We ran HSE06 on CsSbTeO6 (P312) and found that its calculated band gap is 4.45 eV.
When trigonal Hf2SnSe6 (hafnium tin selenide) (No. 164) ((0001) in-plane biaxial strain of +1%) is calculated with N12-SX, the calculated band gap is 1.26 eV.
When alpha-PbO2-type SnO2 (Pbcn) is calculated with GGA-PBEsol, the calculated band gap is 1.25 eV. As measured, SnO2 (Pbcn) has a band gap of 3.74 eV (film, optical transmission).
When orthorhombic intermetallic Nb4Co (No. 69) is calculated with r²SCAN, the calculated band gap is 0.00 eV.
When HgAlSBr (P3m1) is calculated with rVV10, the calculated band gap is 1.47 eV.
When Ti3RuZn4 (P4/mmm) is calculated with HSE06, the calculated band gap is 0.00 eV.
When CdZn3S4 (R3m) is calculated with r²SCAN, the calculated band gap is 2.08 eV. Experimentally, Cd0.25Zn0.75S (alloy, P63mc) has a band gap of 3.2 eV (film, optical absorption).
When Ga5Al3N8 (R3m) is calculated with HSE06, the calculated band gap is 3.46 eV.
We ran HSE06 on AgGaTe2 (P3m1) and found that its calculated band gap is 0.00 eV. In the lab, AgGaTe2 (I-42d) shows a band gap of 1.15 eV.
We ran GGA-PBEsol on trigonal AgIrS2 (silver iridium sulfide) (No. 164) and found that its calculated band gap is 0.32 eV.
We ran HSE06 on trigonal TaTi3Sb2P2 (No. 156) (same cell size and shape as ZrTi3Sb2P2) and found that its calculated band gap is 0.00 eV.
When tetragonal In4PAsBi2 (No. 111) (same cell size and shape as In4PAsSb2) is calculated with r²SCAN, the calculated band gap is 0.00 eV.
When tetragonal YPdMgGe2 (yttrium palladium magnesium germanide) (No. 119) is calculated with HSE06, the calculated band gap is 0.00 eV.
When monoclinic InGa3P3Sb (No. 6) ([010]–[100] shear strain: +6.75%) is calculated with HSE06, the calculated band gap is 0.44 eV.
When rhombohedral intermetallic GdPb3 (No. 166) is calculated with GGA-PBEsol, the calculated band gap is 0.00 eV.
We ran LDA+SOC on monoclinic CdGeAsSb (No. 9) ((100) in-plane biaxial strain of +2%) and found that its calculated band gap is 0.00 eV.
When Na3Ba2CaP2As (Amm2) (on the lattice of Na3Ba2CaP2Sb) is calculated with HISS, the calculated band gap is 2.11 eV.
When rhombohedral indium(II) selenide (under 4.5 GPa pressure) is calculated with B1WC, the calculated band gap is 1.28 eV. In the lab, InSe (rhombohedral, R3m) at ambient pressure shows a band gap of 1.32 eV (indirect).
When triclinic MgBiSbF12 (No. 1) ((001) in-plane biaxial strain of -1.5%) is calculated with HSE06+D3(BJ), the calculated band gap is 5.23 eV.
We ran HSE06 on Y2ZnAl3 (P63/mmc) and found that its calculated band gap is 0.00 eV.
When hexagonal LaScO3 (lanthanum scandium oxide) (No. 187) (same cell size and shape as LaYO3) is calculated with LDA, the calculated band gap is 1.40 eV. In experiments on unstrained LaScO3 (Pnma), the band gap is 6.0 eV (onset of optical conductivity).
When trigonal HgZn5S6 (mercury zinc sulfide) (No. 156) is calculated with HSE06, the calculated band gap is 1.98 eV.
We ran HSE06 on tetragonal LaRh2B2O (No. 139) ([110]–[001] shear strain: +4.5%) and found that its calculated band gap is 0.00 eV.
We ran GGA-PBEsol on orthorhombic intermetallic Nb2Ni3 (No. 71) and found that its calculated band gap is 0.00 eV.